Calculated properties

DFT-r2SCAN gives tetragonal Bi3La3Te2 (I4/mmm, #139) a density of 7.79 g/cm3, a decomposition energy (negative if stable) of 52 meV per atom, a cohesive energy Ec of 4.24 eV/atom and a DOS at the Fermi level of 0.23 per eV per atom.
DFT-r2SCAN gives hexagonal Ir2Y (P63/mmc, #194) a net transport spin polarization along the majority-spin direction of 0.0 %, a min. plasma freq. over all directions of 1.46 eV, a maximum plasma frequency over all directions of 2.20 eV, a ρλ of 55.4 10⁻¹⁶ Ω m², a product of bulk resistivity and mean free path along the most favourable axis of 37.7 10⁻¹⁶ Ω m² and a resistivity times electron mean free path along the axis where the product is largest of 72.5 10⁻¹⁶ Ω m².
DFT-r2SCAN gives Cd(OH)Br (Pnma) a net magnetic moment μ of 0.00 μB per atom.
r2SCAN+D4 gives rhombohedral TiS2 (R-3m, #166) a me* of 0.71 m₀. Experiment gives TiS2 (C6 (CdI2 type), P-3m1) an electron mass of 1.5 m_e (9e+20 carriers per cm³, 298 K, n-type, slightly Ti-rich).
DFT-r2SCAN predicts that tetragonal Sr2H2ICl (P4mm, #99) has a mean atomic volume of 23.4 Å³/atom.
DFT-HSE06 gives LaOI (P4/nmm) a calculated E_gap of 4.56 eV. When it is measured, the optical gap is 4.82 eV (powder, diffuse reflectance edge).
phonons alone in PBEsol, at 300 K predicts that cubic ordered NiGa0.5Al0.5 (Fm-3m, #225) has an electron mean free path at 300 K of 13.0 nm.
DFT-r2SCAN predicts that CaPO3F (Cc) has a mean atomic volume of 11.9 Å³/atom.
DFT-r2SCAN predicts that trigonal AlSrSbTe (P3m1, #156) has a density of 4.49 g/cm3, a decomposition energy (negative if stable) of 217 meV per atom and a cohesive energy Ec of 3.49 eV/atom.
DFT-r2SCAN gives Na2ThF6 (P321) an ε_inf of 2.29, a lowest optical phonon frequency ω_opt(Γ) of 52 cm⁻¹, a top of the phonon spectrum at Γ with the LO–TO correction applied of 475 cm⁻¹ and a mean wavenumber of the polar vibrational modes of 70 cm⁻¹.
DFT-r2SCAN gives cubic perovskite SrCsF3 a mean atomic volume of 21.6 Å³/atom.
r2SCAN+rVV10 predicts that La3NbSb5 (P63/mcm) has a net magnetic moment μ of 0.00 μB per atom.
DFT-r2SCAN predicts that tetragonal BeCoLi2P2 (P-4m2, #115) has a heat of formation of -0.57 eV/atom.
r2SCAN+D4 gives orthorhombic SiPCl (Pmn21, #31) a heat of formation of -0.68 eV/atom.
r2SCAN, of the electrons alone, at long wavelengths gives hexagonal CaBa2Cl6 (P-62m, #189) a linear birefringence of 0.028 and a refractive index n of 1.794.
r2SCAN+rVV10 predicts that monoclinic RbSbCl6 (C2/c, #15) has a heat of formation of -1.36 eV/atom.
DFT-HSE06 predicts that Cu2GaAlSe2S2 (C2) has a calculated smallest direct gap of 2.18 eV.
DFT-r2SCAN gives B1 YN (carriers: holes, per-atom: 0.1) a r2SCAN superconducting transition temperature at a doping of 0.1 holes per atom of 0.0 K, a superconducting critical temperature Tc at a hole doping of 0.1 per atom (anisotropic theory, r2SCAN) of 0.0 K, an EPC constant λ at a p-type doping level of 0.1 holes/atom (r2SCAN) of 0.26 and a r2SCAN logarithmically averaged phonon energy ħω_log at a doping of 0.1 holes per atom of 35.0 meV.
DFT-r2SCAN predicts that cubic InNi4Y (F-43m, #216) (element: Ni) has an avg. screening shift (Ni 2p3/2) of -0.26 eV.
r2SCAN+rVV10 gives α-MoO3 (Pnma) a density of 4.83 g/cm3, a decomposition energy (negative if stable) of 24 meV per atom and a cohesive energy Ec of 5.71 eV/atom. Measurements on it find a density of 4.7 g/cm³ (given as relative density) and a cohesive energy of 5.5367 eV per atom (rhombic, 0 K).
r2SCAN, quasi-harmonic to first order predicts that orthorhombic RhYB4 (Cmmm, #65) has a c-axis CTE at 300 K (r2SCAN) of 9.5 10⁻⁶/K.
DFT-HSE06 predicts that tetragonal SnAlAgSe4 (I-4, #82) has a calculated smallest direct gap of 2.04 eV and a calculated E_gap with SO coupling of 1.96 eV. Experiment gives SnAlAgSe4 (tetragonal) a band gap of 1.85 eV.
DFT-r2SCAN gives SrTm2UO7 (Cmcm) a density of 8.16 g/cm3.
r2SCAN+rVV10 predicts that monoclinic NbSe3 (P21/m, #11) has a density of 6.41 g/cm3, a decomposition energy (negative if stable) of 29 meV per atom, a cohesive energy Ec of 4.49 eV/atom and a DOS at the Fermi level of 0.29 per eV per atom. When NbSe3 (monoclinic, Pm) is measured, the density is 6.406 g/cm³.
r2SCAN+rVV10 gives tetragonal BiSc2Sb (P4/mmm, #123) a density of 6.73 g/cm3, a decomposition energy (negative if stable) of 12 meV per atom, a cohesive energy Ec of 4.43 eV/atom and a DOS at the Fermi level of 0.16 per eV per atom.
r2SCAN+D4, averaged at 300 K predicts that Cu4SI2 (P21) has an average hole effective mass of 1.35 m₀.
DFT-r2SCAN predicts that cubic WHfSi (F-43m, #216) has a heat of formation of 0.64 eV/atom.
DFT-r2SCAN gives hexagonal CdCsF3 (P63/mmc, #194) an ε_inf of 2.25, a lowest optical phonon frequency ω_opt(Γ) of -27 cm⁻¹ and a top of the phonon spectrum at Γ with the LO–TO correction applied of 390 cm⁻¹.
DFT-r2SCAN predicts that orthorhombic AgSr2Si3 (Fmmm, #69) has a density of 4.25 g/cm3, a decomposition energy (negative if stable) of -115 meV per atom, a cohesive energy Ec of 3.94 eV/atom and a DOS at the Fermi level of 0.12 per eV per atom.
r2SCAN+rVV10 gives Na2BiCuBr6 (R3) a density of 4.49 g/cm3, a decomposition energy (negative if stable) of 26 meV per atom and a cohesive energy Ec of 2.87 eV/atom.
DFT-HSE06 gives NaGe2H2(OH) (P-3m1) a calculated E_gap of 1.93 eV.
DFT-r2SCAN gives orthorhombic Pd2CaH2 (Imm2, #44) a density of 6.75 g/cm3, a cohesive energy Ec of 3.49 eV/atom and a DOS at the Fermi level of 0.186 per eV per atom.